r2SCAN0 gives K2Hf3O8 (P21/m) (remark: without LO-TO splitting) a maximum zone-center phonon frequency (no LO-TO splitting) of 976 cm⁻¹.

In experiments on WBi2O6 (orthorhombic Aurivillius, Pca21), the highest zone-centre phonon is 816 cm⁻¹ (powder, 300 K, Raman). HSE06 hybrid DFT gives WBi2O6 (Aea2) (remark: without LO-TO splitting) a maximum zone-center phonon frequency (no LO-TO splitting) of 1007 cm⁻¹.

r2SCAN meta-GGA predicts that Mo4Nb2O17 (P-1) (remark: without LO-TO splitting) has a maximum zone-center phonon frequency (no LO-TO splitting) of 1037 cm⁻¹.

r2SCAN meta-GGA gives orthorhombic TiCaO3 (Pnma) (remark: without LO-TO splitting) a maximum zone-center phonon frequency (no LO-TO splitting) of 813 cm⁻¹.

DFT (PBEsol) gives TiAlGaBeO6 (Cm) (remark: without LO-TO splitting) a maximum zone-center phonon frequency (no LO-TO splitting) of 862 cm⁻¹.

r2SCANh gives GaLuCs2O4 (I-4) (remark: without LO-TO splitting) a maximum zone-center phonon frequency (no LO-TO splitting) of 787 cm⁻¹.

r2SCAN meta-GGA predicts that LaOBr (P4/nmm) (remark: without LO-TO splitting) has a maximum zone-center phonon frequency (no LO-TO splitting) of 455 cm⁻¹.

r2SCAN0 predicts that ReRb3O5 (P-421m) (remark: without LO-TO splitting) has a maximum zone-center phonon frequency (no LO-TO splitting) of 940 cm⁻¹.

r2SCAN+U gives TiCu2Gd2Sm2O10 (P21/c) (remark: without LO-TO splitting) a maximum zone-center phonon frequency (no LO-TO splitting) of 729 cm⁻¹.

r2SCAN+rVV10 gives CuLa2SbS5 (Pnma) (remark: without LO-TO splitting) a maximum zone-center phonon frequency (no LO-TO splitting) of 338 cm⁻¹.

Measurements on MoCaO4 (I41/a) find a highest zone-centre phonon of 879 cm⁻¹ (spontaneous Raman). HSE06 hybrid DFT predicts that MoCaO4 (I41/amd) (remark: without LO-TO splitting) has a maximum zone-center phonon frequency (no LO-TO splitting) of 973 cm⁻¹.

r2SCAN meta-GGA gives W2HfMg4O12 (R-3) (remark: without LO-TO splitting) a maximum zone-center phonon frequency (no LO-TO splitting) of 854 cm⁻¹.